1. lanthanum osmium gallium carbide (LaOs2Ga2C) [P4/mmm, tetragonal]: r²SCAN+SOC volume 16.2 Å³ per atom
2. intermetallic Fe2Pd3Pt2Ni [Amm2, orthorhombic]: SOGGA volume 13.4 Å³ per atom
3. FeB-type MnB [Pnma], +0.75% uniaxial strain along [010]: PET-OMat-S (machine-learned potential) volume 8.4 Å³ per atom [observed: unstrained MnB (Pnma): volume = 8.59 Å³/atom (300 K, diffraction)]
4. intermetallic IrAl2 [Fm-3m, cubic], -2% strain applied along the [111] axis: LDA volume 16.3 Å³ per atom